DFT results

compound	symmetry	case	theory	remark	result	measured
InGaSSe	-	2D sheet	HSE06@PBE	-	calculated widest gap in the density of states around E$_{F}$ 2.370 eV; calculated gap between the highest occupied and lowest unoccupied levels 2.370 eV	-
VAl	P$\bar{6}$m2	-	DFT (LDA)	-	density of states within about 0.4 eV of the Fermi energy 0.817 states/eV per atom	-
Y3Sc2InN6	P3m1	Hf substituting for Sc (site 1 of 2), 1 in 6	DFT-PBEsol	-	length of lattice vector a 3.328 Å; cell parameter along the c axis 16.18 Å; average bond length at the dopant site (6 nearest neighbors) 2.239 Å; relative change in mean atomic volume 0.013 %	-
NbC	I4/mmm	+1.6% biaxial strain in the (001) plane	DFT-PBE	-	length of lattice vector a 3.221 Å; cell parameter along the c axis 4.456 Å	-
anti-CdCl2-type Cs$_{2}$O	-	(11$\bar{2}$0) surface, 4.1-Å-thick slab	HSE06@PBE	-	valence band maximum below the vacuum level 3.12 eV	-
Li$_{10}$PNCl$_{4}$	Pm	-	rev-vdW-DF2	doubtful: it includes the strain energy of another functional's geometry	mixing energy relative to Li$_{5}$NCl$_{2}$ and Li$_{5}$PCl$_{2}$ in the P2/m structure 13.96 meV atom⁻¹	-
Lu$_{4}$IrCuZn$_{2}$	R$\bar{3}$m	(10$\bar{1}$0) surface, 6.9-Å-thick slab	DFT-PBEsol	-	density of states within about 0.2 eV of the Fermi energy 0.595 states/eV per atom	-
NaSnN	P6$_{3}$mc	(11$\bar{2}$0) surface, 6.6-Å-thick slab	DFT (r2SCAN)	-	valence band maximum below the vacuum level 3.51 eV	-
GaAlAs$_{2}$	P3m1	(11$\bar{2}$0) surface, 4.0-Å-thick slab	HSE06@PBE	-	calculated smallest valence-to-conduction band gap at the same k-point 2.617 eV	-
Na4Mg4Sb3P	Cm	-	DFT (r2SCAN)	-	P–neighbour distance averaged over the 3 closest atoms 2.588 Å; Sb–neighbour distance averaged over the 3 closest atoms 2.752 Å	-
Sn$_{2}$Si$_{4}$C$_{5}$Ge	Cm	neutral carbon vacancy (site 4 of 5), 36-atom supercell, elemental reference states	DFT (r2SCAN)	-	formation energy E$_{f}$ 1.47 eV	-
wurtzite HgTe	-	(10$\bar{1}$0) surface, 16.0-Å-thick slab	r2SCAN+D4	doubtful: it includes the strain energy of another functional's geometry	surface energy σ 0.20 J/m²	-
rhombohedral BN	-	2D sheet, 4 ML	DFT (LDA)	-	energy of cleavage 0.16 J/m²	-
4H-SiC	P63mc	-	DFT-PBEsol	-	volume 10.4 A^3/atom	SiC (R3m): volume = 10.33 Å³/atom (diffraction)
Fe$_{2}$Ni$_{3}$Zn	P4/mmm	platinum-on-nickel substitution (site 2 of 4), doped with 16.7% platinum	WC	doubtful	density of states within about 0.4 eV of the Fermi energy 0.806 states/eV per atom; spin polarization near the Fermi level -16.66 %; total spin moment per cell 6.581 μB; largest local magnetic moment (spin contribution) 2.695 μB	-
rock-salt ScP	-	(001) surface, 8.0-Å-thick slab	DFT-PBE	-	surface energy σ 0.76 J/m²	-
Ru$_{2}$GeSi	P2$_{1}$	(001) surface, 14.3-Å-thick slab	DFT (LDA)	doubtful: it includes the strain energy of another functional's geometry	surface energy σ 2.67 J/m²	-
Ti$_{3}$Ag	Imm2	-	DFT-PBE	-	density of states within about 0.4 eV of the Fermi energy 1.413 states/eV per atom; direction-averaged Drude plasma frequency 2.379 eV; orientationally averaged ρλ figure of merit 13.08 10⁻¹⁶ Ω m²; enthalpy of mixing ΔH$_{mix}$ with respect to pure P63/mmc titanium and P63/mmc silver 81.44 meV atom⁻¹	-
BaTaS$_{3}$	P6$_{3}$/mmc	(10$\bar{1}$0) surface, 12.0-Å-thick slab	DFT-PBEsol	-	E$_{vac}$ − E$_{F}$ 2.96 eV	-
AuCu3-type ScIn$_{3}$	-	(111) surface, 7.7-Å-thick slab	DFT (LDA)	-	E$_{vac}$ − E$_{F}$ 4.28 eV	-
Si$_{2}$CGe	P3m1	(11$\bar{2}$0) surface, 6.9-Å-thick slab	PBE+D3(BJ)	-	valence band maximum below the vacuum level 4.50 eV	-
Ga$_{3}$As$_{2}$Sb	Imm2	(010) surface, 18.6-Å-thick slab	DFT-PBEsol	-	E$_{vac}$ − E$_{CBM}$ 4.05 eV	-
In$_{2}$GaP$_{3}$	P3m1	magnesium-on-indium substitution (site 2 of 2), site fraction 1/8	DFT-PBE	-	length of lattice vector a 4.081 Å; cell parameter along the c axis 10.12 Å; average bond length at the dopant site (4 nearest neighbors) 2.512 Å; relative change in mean atomic volume -0.755 %	-
Zr4CN3	C2/m	-	DFT-PBEsol	-	wavenumber of the lowest-lying optical phonon at the Brillouin zone centre (negative if imaginary) 166.5 cm^-1	-